Benchmark for Ni5P4 (P63mc)

Volume. Calculations give 11.92 Å³/atom with r2SCAN meta-GGA. Experiment gives 12.20 Å³/atom (293 K, diffraction).